Calculated properties

DFT (LDA) predicts that calcium dihydride (P42/mnm, No. 136) has a volume per atom of 14.6 Å^3/atom. In the lab, CaH2 (Pnma) shows a volume of 12.23 Å³/atom (293 K, diffraction). MACE-MPA-0 (machine-learned potential) gives Zr2CdN (Cmcm, No. 63) a lowest zone-center optical phonon frequency (negative if imaginary) of 62.80 cm-1. DFT-r2SCAN predicts that Mn3WO6 (R-3) (remark: not the ground state) has a lowest photon energy hν with α ≥ 10 μm⁻¹ of 1.513 eV, a refractive index at 589 nm of 2.296 and a refractive index at 193 nm of 2.107. DFT-PBEsol predicts that CsLiCdSe2 (Cm, No. 8) (remark: doubtful: it relaxed to a cell whose proportions differ from the given one's by over 8%) has an orientationally averaged effective hole mass (harmonic average) of 0.657 m0 and a ΔE vs. I-4m2 order of 21.95 meV per atom. HSE06+BSE gives zinc metasilicate (Pmma, No. 51) an index of refraction n at a wavelength of 589 nm accounting for electron-hole attraction of 1.777. Experiment gives ZnSiO3 (amorphous) a refractive index of 1.65 (at 589 nm). PBEsol+DMFT predicts that Fe2PtCo3Ir2 (Pmmm) (on the lattice of Fe2PtPd3Ir2) has a calculated bandgap energy of 0.00 eV. PET-OMat-S+D3(BJ) (machine-learned potential) gives C5H12Cl2N4OZn (P-1, No. 2) (pressure: 3 GPa) a volume per atom of 8.9 Å^3/atom. Measurements on C5H12Cl2N4OZn (P-1) at ambient pressure find a volume of 11.14 Å³/atom (100 K, diffraction). DFT-PBEsol gives CsBaBi (P4/nmm, No. 129) (pressure: 3 GPa) an orientationally averaged effective hole mass (harmonic average) of 0.533 m0, a modulus of rigidity (Hill average) of 3.46 GPa, an E_Hill of 9.89 GPa, an elastic stiffness c11 of 29.54 GPa and an elastic stiffness c12 of 17.12 GPa. DFT-r2SCAN gives TaRh (P4/nmm, No. 129) a mass per unit volume of 14.71 g/cc, a nearest-neighbor distance averaged over all atoms of 2.615 Å, a lattice parameter a of 3.260 Å, a unit cell dimension c of 6.029 Å and a mean distance between the rhodium site and the 14 closest atoms of 2.932 Å. PBEsol+SOC predicts that CrBiO3 (Pm-3m, No. 221) has a magnetic moment per atom of 0.00 μB per atom. Experimentally, CrBiO3 (C2/c) has a saturation moment per atom of 0.01 μB (in a saturating field, approximate weak net moment of antiferromagnet, below 120 K). DSH gives MgCdSe2 (Amm2, No. 38) (with the lattice vectors of MgCdTe2) a calculated bandgap energy of 2.47 eV. DFT-HSE06 predicts that HfVS3Se (Pm, No. 6) has a magnetic moment per atom of 0.17 μB per atom. r2SCAN+rVV10 gives VSn2S4Se2 (C2/m, No. 12) an electronic DOS in a window of about ±0.2 eV centered on the Fermi energy of 0.455 states/eV per atom, a spin polarisation of the electronic states near the Fermi level of 66.99 % and a largest atomic spin magnetic moment of 1.469 μB. PBEsol+DMFT gives MnCo2Ge (Fm-3m) (-1% biaxial strain in the (111) plane) a calculated bandgap energy of 0.00 eV. Experiment gives unstrained MnCo2Ge (L21 Heusler, Fm-3m) a band gap of 0 eV (metallic, no gap). N12 predicts that Mn4ZrFe5 (P4/mmm) (at 6 GPa) has an electronic DOS in a window of about ±0.2 eV centered on the Fermi energy of 1.475 states/eV per atom, a spin polarisation of the electronic states near the Fermi level of 34.86 % and a largest atomic spin magnetic moment of 2.075 μB. DFT-PBEsol predicts that Cd4Se2STe (P1, No. 1) (P1-type order, 60% pairs of dissimilar atoms) (remark: doubtful: it relaxed to a cell whose proportions differ from the given one's by over 8%) has a ΔE vs. Cm order of -3.903 meV per atom.